Computed values

tetragonal Cu₄TeSe₂S [No. 82] / r²SCAN / L* (CIELAB colour): 87 / CIE a*: -3 / b* value: 67 / C*: 67
monoclinic Al₂Se₅ [No. 12] / r²SCAN+SOC / r2SCAN+SOC band gap: 1.52 eV
rhombohedral Mo₂TaTi₂ [No. 166] / r²SCAN / mean Bader basin volume V_Bader of Ti: 10.9 Å3 / mean Bader basin volume V_Bader of Ta: 18.6 Å3 / mean Bader basin volume V_Bader of Mo: 20.8 Å3
monoclinic AlCl₅ [No. 8] / r²SCAN+rVV10 / formation energy per atom: -1.19 eV per atom
monoclinic aluminum thiophosphate [No. 12] / r²SCAN+SOC / spin-splitting energy ΔE (VB): 0.00 meV / α (VB spin splitting): 0.00 eV Å / magnitude of the conduction-band spin splitting: 0.00 meV / conduction-band spin-splitting coefficient α: 0.00 eV Å
monoclinic titanium(III) sulfide [No. 15] / HSE06 / largest absolute integrated magnetization in any Ti atomic sphere: 0.69 μ_B
tetragonal MoWTa [No. 107] / r²SCAN / unscreened Drude plasma energy: 6.75 eV / minimum unscreened plasma energy over polarizations: 6.23 eV / lowest plasmon excitation energy: 10.43 eV / Q_LSP (−ε′/ε″) at 633 nm: 0.03 / solar absorptance of an opaque sample: 37 % / visible light transmittance of a 10 nm film: 20 %
rhombohedral Sn₂Ni₃ [No. 166] / r²SCAN / interband imaginary permittivity ε″ at 0.5 eV: 61 / interband imaginary permittivity ε″ at 0.75 eV: 64 / interband imaginary permittivity ε″ at 1 eV: 51 / interband imaginary permittivity ε″ at 1.25 eV: 48 / interband imaginary permittivity ε″ at 1.5 eV: 34 / interband imaginary permittivity ε″ at 2 eV: 15
monoclinic Cd₂SO₆H₂ [No. 15] / r²SCAN / mean Bader basin volume V_Bader of Cd: 15.3 Å3 / mean Bader basin volume V_Bader of H: 2.2 Å3 / mean Bader basin volume V_Bader of S: 3.5 Å3 / mean Bader basin volume V_Bader of O: 15.3 Å3
UPuO4 [R-3m] / r²SCAN+U / size of the spin moment per uranium atom with spin-orbit interaction included: 1.50 μ_B / size of the spin moment per plutonium atom with spin-orbit interaction included: 3.62 μ_B / net spin moment μ_S from a spin-orbit calculation: 5.73 μB per formula unit
Hf2ZrSe6 [C2/m] / r²SCAN / r2SCAN band gap without spin-orbit coupling: 0.63 eV
monoclinic K₃VO₄·7H₂O [No. 4] / r²SCAN / computed E_g^dir: 4.57 eV
orthorhombic GaCu₃Ge [No. 59] / r²SCAN / unscreened Drude plasma energy: 6.74 eV / minimum unscreened plasma energy over polarizations: 5.93 eV / lowest plasmon excitation energy: 15.19 eV / Q_LSP (−ε′/ε″) at 633 nm: 0.83 / solar absorptance of an opaque sample: 26 % / visible light transmittance of a 10 nm film: 19 %
Zr3Ag2In4 [C2/m] / r²SCAN / absorption cross section per unit volume of a small sphere in water from 400 to 700 nm: 13 μm²/μm³ / absorption cross section per unit volume of a small sphere in water from 700 to 1350 nm: 5.4 μm²/μm³
Y3Rh2Si4 [C2/m] / r²SCAN / reflectivity for light of wavelength 450 nm: 45 % / reflectivity for light of wavelength 550 nm: 45 % / reflectivity for light of wavelength 633 nm: 47 % / reflectivity for light of wavelength 650 nm: 48 %
tetragonal BiNa₂SbSe₄ [No. 119] / r²SCAN+rVV10 / Bi 6s PDOS per atom integrated over occupied states: 1.9 / VBM-referenced center of mass of the occupied Bi 6s partial DOS: -10.79 eV / Bi 6p PDOS per atom integrated over occupied states: 2.3 / Sb 5s PDOS per atom integrated over occupied states: 1.9 / VBM-referenced center of mass of the occupied Sb 5s partial DOS: -8.71 eV / Sb 5p PDOS per atom integrated over occupied states: 2.4
Cs4RbCuO2Se [P4/mmm] / HSE06 / computed E_g^dir: 2.09 eV / computed band gap including spin-orbit coupling: 2.05 eV
NaMnF4 [P21/c] / r²SCAN+U / local magnetic moment on Mn: 3.28 μ_B [lab value: ordered moment = 3.52 μB (for Mn, at a low temperature, by neutron diffraction, on a powder)]
Au7In3 [P-1] / r²SCAN / gold 5d density of states at the Fermi energy per eV per gold atom: 0.082 / indium 5s density of states at the Fermi energy per eV per indium atom: 0.13 / indium 5p density of states at the Fermi energy per eV per indium atom: 0.36
trigonal CrInCu₂O₄ [No. 164] / r²SCAN+U / main component V_zz of the EFG tensor at Cu: -8.35 ×10²¹ V/m² / EFG asymmetry parameter η at the Cu site: 0.00 / absolute value of eQV_zz/h at the copper nucleus: 44.4 MHz / Cu NQR frequency ν_NQR (highest line): 22.2 MHz / main component V_zz of the EFG tensor at In: 3.46 ×10²¹ V/m² / EFG asymmetry parameter η at the In site: 0.00
trigonal TcLi₂F₆ [No. 162] / r²SCAN / mean Bader basin volume V_Bader of Li: 2.9 Å3 / mean Bader basin volume V_Bader of Tc: 10.3 Å3 / mean Bader basin volume V_Bader of F: 12.9 Å3
tetragonal ZnCo₂Hf [No. 123] / r²SCAN / average net Bader charge per Hf atom: 1.41 e / average net Bader charge per Co atom: -0.65 e / average net Bader charge per Zn atom: -0.11 e
trigonal Ir₂Ru [No. 164] / r²SCAN / ruthenium 4d density of states at the Fermi energy per eV per ruthenium atom: 1.02 / iridium 5d density of states at the Fermi energy per eV per iridium atom: 0.76
trigonal GaBiSeO₆ [No. 163] / r²SCAN / electron effective mass in the ab plane: 0.52 m_e / effective electron mass in the c direction: 0.55 m_e
C16H8N6 [P21/c] / r²SCAN+rVV10 / effective mass of holes at an angle of 25° to [101]: 34 m_e
cubic ZnCuMgLa [No. 216] / r²SCAN / V/N: 21.1 Å3/atom
monoclinic UYSe₄ [No. 12] / r²SCAN+rVV10 / valence-band density-of-states effective mass: 2.0 m_e / valence-band effective DOS at 300 K: 7e+19 cm⁻³ / energy separation to the next valence band of the same spin: 0.06 eV
orthorhombic FrLiCm₂O₄ [No. 63] / r²SCAN / per-atom curium 6d orbital population (occupied states): 1.3 / occupied Cm 6d band center relative to the VBM: -2.87 eV / per-atom curium 5f orbital population (occupied states): 7.1 / occupied Cm 5f band center relative to the VBM: -1.14 eV / O 2p PDOS per atom integrated over occupied states: 5.0 / VBM-referenced center of mass of the occupied O 2p partial DOS: -2.39 eV
monoclinic NpPaCs₂Se₄ [No. 10] / r²SCAN+rVV10 / Fermi-level DOS including spin-orbit effects: 0.45 per eV per atom
rhombohedral Ag₇SbTe₆ [No. 146] / r²SCAN+rVV10 / average net Bader charge per Ag atom: 0.15 e / average net Bader charge per Sb atom: 0.62 e / average net Bader charge per Te atom: -0.28 e
trigonal UCaCsI₆ [No. 163] / r²SCAN+U / Cs 5p PDOS per atom integrated over occupied states: 6.0 / VBM-referenced center of mass of the occupied Cs 5p partial DOS: -8.65 eV / U 6d PDOS per atom integrated over occupied states: 1.8 / U 5f PDOS per atom integrated over occupied states: 3.2 / VBM-referenced center of mass of the occupied U 5f partial DOS: -0.07 eV / I 5p PDOS per atom integrated over occupied states: 5.5
BaTi2As2 [I4/mmm] / r²SCAN / mean Bader basin volume V_Bader of Ba: 27.6 Å3 / mean Bader basin volume V_Bader of Ti: 13.0 Å3 / mean Bader basin volume V_Bader of As: 32.3 Å3